Ga2AlAs3 (Imm2), (100) surface, 10.1 Å film by PBE+D3(BJ) → calculated Eg 0.82 eV
monoclinic InSe (C2/m), sheet, 3 layers by LDA (VWN) → calculated Eg 1.23 eV [experimental value: InSe (layered, R3m): optical gap = 1.73 eV (few layers, 3 layers, 8 K, photoluminescence)]
Pb3S2Se (P-3m1) by HSE03 → calculated Eg 0.60 eV
BiTeI (bismuth tellurium iodide) (P3m1), 2D sheet, 1 layer by HSEsol → calculated Eg 2.18 eV [experimental value: bulk BiTeI (P3m1): optical gap = 0.39 eV (295 K, absorption)]
CdZnNF (P3m1), (11-20) face, 5.1 Å film by PBE (remark: doubtful: the gap is so narrow that the bands may be crossed or inverted) → calculated Eg 0.09 eV
SnSiO4 (P21/c) by RPBE+D3 → calculated Eg 1.99 eV
WMoC (tungsten molybdenum carbide) (P21/c), (001) face, 9.1 Å film by PBEsol → calculated Eg 0.00 eV
Mg2CaCl6 (magnesium calcium chloride), 2D sheet by PBE+D3(BJ) → calculated Eg 5.58 eV
monoclinic zirconium(IV) oxide, (010) face, 7.9 Å film by HSE06@PBE → calculated Eg 3.57 eV [experimental value: bulk ZrO2 (P21/c): band gap = 5.5 eV]
LiSbO3 (R-3), (11-20) surface, 7.8 Å film by r2SCAN+D3(BJ) → calculated Eg 2.69 eV
GaAlAsSb (R3m), (11-20) face, 8.3 Å film by LDA → calculated Eg 0.74 eV
TiTaC2 (titanium tantalum carbide) (R-3m), (11-20) face, 4.6 Å film by WC → calculated Eg 0.00 eV
NaNO2 (sodium nitrite) (Imm2), (100) face, 3.5 Å film by HSE06@PBE → calculated Eg 4.82 eV [experimental value: bulk NaNO2 (Imm2): optical gap = 3.14 eV (single crystal, 298 K, approximate, optical absorption edge)]
Nb2As3P (Cm), (010) face, 8.3 Å film by HSE06 → calculated Eg 0.00 eV
InGaSe2 (indium gallium selenide) (Cm), 2D sheet, 2 layers by HSE03 → calculated Eg 1.78 eV
Ti2SeS (Imm2), (100) surface, 6.7 Å film by PBE (remark: doubtful: the gap is so narrow that the bands may be crossed or inverted) → calculated Eg 0.08 eV
CdHgZnS3 (Cm), (010) surface, 4.1 Å film by HSE06@PBE → calculated Eg 2.86 eV
vacancy-ordered double perovskite rubidium hexabromostannate(IV) (Fm-3m), (111) face, 12.3 Å film by PBE0@PBE → calculated Eg 3.33 eV
intermetallic FeCo3 (C2/c), (001) face, 6.1 Å film by PBEsol → calculated Eg 0.00 eV
Pr2O3 (P-3m1), (0001) surface, 5.9 Å film by r2SCAN → calculated Eg 0.50 eV [experimental value: Pr2O3 (P-3m1): optical gap = 3.9 eV (at an unstated temperature, on a single crystal)]
wolframite-type indium orthovanadate, (010) face, 11.5 Å film by PBE → calculated Eg 1.66 eV
Tl2ClI (Amm2) by HSE06@PBE → calculated Eg 2.05 eV
zinc-blende SiGe, (110) face, 7.9 Å film, hydrogen-capped by PBEsol → calculated Eg 1.17 eV [experimental value: Si0.5Ge0.5 (alloy, amorphous): optical gap = 1.45 eV (film, hydrogenated a-Si,Ge:H, about 50 at.% Ge, glow discharge, Tauc plot)]
Y2TaNbO8 (C2) by r2SCAN+D3(BJ)-ATM → calculated Eg 4.16 eV